DFT results

Calculations on Al₂PAs (P2₁/m, no. 11) with r²SCAN yield a volume of 22 Å³ per atom.
With PET-OMat-S (machine-learned potential), we obtain for Nb₂IrAl₃ (P6₃/mmc, no. 194) a volume of 16 Å³ per atom.
Calculations on monoclinic Ba₂BiSbO₆ with DFT-LDA yield a volume of 15 Å³ per atom. Experimentally, it has a volume of 15.54 Å³/atom (diffraction).
With MS0, we obtain for LiBaNb2O6 (P4/mmm) a volume of 13 Å³ per atom.
Calculations on InAl₃AsSb₃ (Pm, no. 6) with HSE yield a volume of 29 Å³ per atom.
With SevenNet-l3i5 (machine-learned potential), we obtain for ZnTiO₃ (Cmc2₁, no. 36) a volume of 11 Å³ per atom.
Calculations on La₄YSc₃O₁₂ (P1̄, no. 2) with MACE-MPA-0 (machine-learned potential) yield a volume of 14 Å³ per atom.
With rVV10, we obtain for FeNb₂TeS₅ (Cm, no. 8) a volume of 21 Å³ per atom.
With GAM, we obtain for Mg₂Hf₂ZnCd₃ (Fmmm, no. 69) a volume of 21 Å³ per atom.
Calculations on Ga4N2PSb (Amm2) with PET-OMat-S (machine-learned potential) yield a volume of 18 Å³ per atom.
With GGA-PBEsol, we obtain for CaY₂Ru (P4/mmm, no. 123) a volume of 27 Å³ per atom.
With r2SCAN+rVV10, we obtain for Ca₂NH (R3̄m, no. 166) a volume of 16 Å³ per atom. In experiments on Ca2NH (Fd-3m), the volume is 16.28 Å³/atom (293 K, diffraction).